PBE+D3 gives a nanosheet of InTe (180°-twisted bilayer, Te-on-In stacking) an IP of 5.1 eV. WC gives trigonal InBN2 (#156) an average electron effective mass of 0.18 m_e. PBE0@PBE gives a nanosheet of Ge2Sb2S5 (180°-twisted bilayer, S-on-S stacking) a calculated electronic band gap of 1.5 eV. LDA predicts that a nanosheet of WSSe (2L, parallel, top-layer S over bottom-layer W) (remark: doubtful) has an IP of 4.6 eV. SevenNet-0 (machine-learned potential) predicts that TaSnC2 (P3m1) (2 + 2 superlattice) has a bulk modulus K of 160 GPa. LDA predicts that a nanosheet of ordered In0.5Ga0.5S0.5Se0.5 (180°-twisted bilayer, Se-on-S stacking) (remark: doubtful) has an IP of 5.9 eV. PBEsol predicts that tetragonal CoNiGe4 (#123) has a D(E) averaged from about 0.4 eV below to about 0.4 eV above E_F of 0.337 states/eV per atom. PET-OMat-S (machine-learned potential) gives tetragonal CoCu (#129) (2/2 superlattice) an E_f of 0.1 eV atom⁻¹. r²SCAN gives Be2YNbGe2 (P-3m1) an E_f of -0.5 eV atom⁻¹. LDA predicts that a nanosheet of WSe2 (bilayer, 180° twist, Se above a hollow site) has a conduction band minimum below the vacuum level of 3.9 eV. r²SCAN predicts that orthorhombic ordered Ta0.5Nb0.5As0.5P0.5 (#44) (remark: doubtful: it includes the strain energy of another functional's geometry) has an E_f of -0.9 eV atom⁻¹. r²SCAN gives monoclinic ordered Hf0.5Ti0.5Si0.5Ge0.5 (#6) an E_f of -0.7 eV atom⁻¹. vdW-DF-cx predicts that HfZrCl8 (P2) (1 + 1 superlattice) (remark: doubtful) has a directional harmonic mean hole mass ⟨1/m_h*⟩⁻¹ of 2.829 m_e. PBEsol predicts that NiFe (P-6m2) has a magnetic moment of 1.5 μ_B/atom. Experimentally, NiFe (alloy, Fm-3m) has a saturation moment per atom of 1.64 μB (magnetic induction). r²SCAN predicts that tetragonal NaAgCl2 (#123) (1/1 superlattice) has a directional harmonic mean hole mass ⟨1/m_h*⟩⁻¹ of 0.685 m_e. PBE predicts that monoclinic ordered Hf0.5Zr0.5TiN (#6) (1/1 superlattice) has a mean atomic volume of 14 Å³ per atom. r2SCAN+D3(BJ) predicts that a nanosheet of GaSe (180°-twisted bilayer, Se-on-Se stacking) has a conduction band minimum below the vacuum level of 3.6 eV. SevenNet-l3i5 (machine-learned potential) predicts that cubic Nb6InPt (#200) (1/1 superlattice) has a θ_D^el of 276.3 K. HSEsol gives a nanosheet of Zn2AsBr a conduction band minimum below the vacuum level of 3.8 eV. PBEsol gives orthorhombic RuFe2 (#69) a magnetic moment of 1.9 μ_B/atom. HSE06@PBE gives paraelectric LiNbO3 (R-3c) a calculated electronic band gap of 4.5 eV. As measured, LiNbO3 (phase not stated) has a band gap of 4.19 eV (6 K, indirect, optical absorption). PBE+D3(BJ) predicts that a sheet of GeSSe (two layers, turned 180°, S over Ge) (remark: doubtful) has a workfunction of 5.5 eV. EAM (force field) gives orthorhombic Co3Ni (#44) a mean atomic volume of 11 Å³ per atom. PBEsol gives orthorhombic HfZrN (#65) (1/1 superlattice) a D(E) averaged from about 0.4 eV below to about 0.4 eV above E_F of 0.462 states/eV per atom. RPBE+D3(BJ) predicts that cubic AlAs has a calculated electronic band gap of 1.8 eV. As measured, it has a band gap of 2.16 eV (cubic, indirect). PBE gives Cu (Fm-3m) a mean atomic volume of 12 Å³ per atom. In experiments on it, the volume is 11.81 Å³/atom (diffraction). PBEsol gives CuPt-ordered GaAlAs2 (R3m) (remark: doubtful: it includes the strain energy of another functional's geometry) an E_f of -0.4 eV atom⁻¹. r²SCAN gives orthorhombic TiWO4 (#65) (1/1 superlattice) a D(E) averaged from about 0.4 eV below to about 0.4 eV above E_F of 0.550 states/eV per atom. r²SCAN gives In2GaAlSb2As2 (P-4m2) (4 + 4 superlattice) a ρ_calc of 5.219 g/cc, an average distance from each atom to its closest neighbor of 2.612 Å, a unit cell dimension a of 4.327 Å, a c lattice constant of 24.47 Å, a mean interatomic distance between antimony and its 4 nearest neighbouring atoms of 2.717 Å and a mean interatomic distance between arsenic and its 4 nearest neighbouring atoms of 2.588 Å. PBEsol predicts that orthorhombic SnPbSi4Ge6 (#25) (2/2 superlattice) has a calculated electronic band gap of 0.0 eV. HSE06 gives a nanosheet of MoTe2 (bilayer, parallel stacking, Te above a hollow site) a calculated minimum direct band gap of 1.567 eV. PBEsol gives CuPt-ordered GaP0.5As0.5 (#160) a maximum phonon frequency at Γ (simulation cell) of 350.8 cm-1.